Computed values

formula, symmetry, method, remark, calculated band-gap energy [eV], measured
CuPdSr2, P2_1/m, r2SCAN, -, 0.00, -
Cu2PrSi2, I4/mmm, r²SCAN+rVV10, 4f levels left out, 0.00, "band gap = 0 eV (a metal, no gap)"
Cd4OSe3, P-43m, HSE06, -, 0.77, -
WBa2O5, Pnma, r²SCANh, -, 4.10, "band gap = 3.9 eV (powder, UV-vis diffuse reflectance)"
In2MgTe4, I-4, G0W0 with spin-orbit coupling, -, 2.09, -
MgPtAu2O4, C2/m, HSE06, -, 1.42, -
Al3YN4, Cm, r²SCANh, -, 3.70, -
stannite ZnCu2SiTe4, -, DD-RSH-CAM with spin-orbit coupling, -, 0.97, band gap = 1.47 eV (tetragonal)
Al2Ca3O6, R-3, HSE06, -, 5.23, -
chalcopyrite AlAgSe2, I-42d, r²SCANh, -, 2.41, band gap = 2.55 eV (chalcopyrite)
LiBr·H2O, Cmcm, HSE06, -, 5.73, -
Pb2OSe, P4/nmm, G0W0 with spin-orbit coupling, -, 1.36, -
Zr2MgO5, Cmcm, DD-RSH-CAM with spin-orbit coupling, -, 7.77, -
YbCa2O3, P-3m1, HSE06, -, 1.17, -
WMg3N4, Pmn2_1, DD-r²SCANH with spin-orbit coupling, -, 5.62, -
CaCd(CO3)2, R-3, HSE06, -, 5.53, -